Calculations on sodium potassium telluride (NaKTe) [P-62m] with DD-RSH-CAM yield a theoretical smallest direct gap of 2.373 eV. With SCAN0, we obtain for Y2Se3 [C2/m] (-1.5% biaxial strain in the (001) plane) a theoretical smallest direct gap of 3.541 eV. Calculations on Al3As2GaSb2 [P3m1] (strained +3.38% in shear between [0001] and [11-20]) with LDA (remark: doubtful: the gap is so narrow that the bands may be crossed or inverted) yield a theoretical smallest direct gap of 0.029 eV. With DD-RSH-CAM, we obtain for HfSSe [P6_3mc] a theoretical smallest direct gap of 2.546 eV. Calculations on SSe3Zn4 [I-42m] (uniaxially strained by +2% along [001], zero transverse strain) with HSE06 yield a theoretical smallest direct gap of 2.501 eV. With HSE03, we obtain for sodium yttrium scandium sulfide (Na2YScS4) [P-3m1] a theoretical smallest direct gap of 3.276 eV. With HSE06, we obtain for InGaAl3N5 [R3m] a theoretical smallest direct gap of 2.258 eV. Calculations on thallium lithium cadmium oxide (TlLiCd3O4) [Cm] with MN15-L yield a theoretical smallest direct gap of 1.560 eV. With HSE06, we obtain for Ag3SnF7 [Cm] (at 8 GPa) a theoretical smallest direct gap of 2.438 eV. Calculations on indium oxide (In2O3) [C2/m] with HSE06 yield a theoretical smallest direct gap of 2.592 eV. In the lab, In2O3 (Ia-3) shows an optical gap of 3.7 eV. Calculations on InSeS [P21/c] with revTPSS yield a theoretical smallest direct gap of 1.721 eV. With HSE06, we obtain for In2PAs [I-42d] a theoretical smallest direct gap of 0.865 eV. Calculations on KAlSbH [R3m] (+1% biaxial strain in the (0001) plane) with M06-2X yield a theoretical smallest direct gap of 4.424 eV. With optB86b-vdW, we obtain for In2Al2P3As [R3m] a theoretical smallest direct gap of 0.727 eV. With AM05, we obtain for lanthanum copper tin sulfide (LaCuSnS3) [P2_1/m] (ε_biax = +1% in the (001) plane) a theoretical smallest direct gap of 1.569 eV. Calculations on magnesium mercury zinc sulfide (MgHg2Zn3S6) [P3m1] (under 0.5 GPa) with LMBJ yield a theoretical smallest direct gap of 2.084 eV. Calculations on Al2AsSb [C222] with HSE06 yield a theoretical smallest direct gap of 1.744 eV. With HSE06, we obtain for Cd4O8SiSn [I-4] (cell parameters taken from Zn4SnSiO8) a theoretical smallest direct gap of 2.369 eV. Calculations on AlBiGa2P2 [Imm2] (cell parameters taken from Ga2AlP2Sb) with PBEsol+D3(BJ) yield a theoretical smallest direct gap of 0.224 eV. With PBE0@PBE, we obtain for zinc-blende AlAs a theoretical smallest direct gap of 3.437 eV. As measured, it has a smallest direct gap of 3.13 eV (Γ point). Calculations on strontium lead sulfide (SrPb3S4) [R-3m] (-0.5% strain applied along the [1-100] axis) with HSE06 yield a theoretical smallest direct gap of 1.462 eV, an energy relative to the unstrained cell of 0.141 meV/atom and a uniaxial stress, positive in tension of -0.336 GPa. With HSE06, we obtain for indium gallium yttrium nitride (InGaY4N6) [Cm] a theoretical smallest direct gap of 2.064 eV. Calculations on magnesium aluminum tin oxide (MgAl2SnO6) [R3] (ε_biax = +1.5% in the (0001) plane, all other strains zero) with HSE06 yield a theoretical smallest direct gap of 4.987 eV. Calculations on tin telluride (SnTe) [Pnma] with HSE06 yield a theoretical smallest direct gap of 0.984 eV. Measurements on SnTe (rock salt, Fm-3m) find a band gap of 0.18 eV.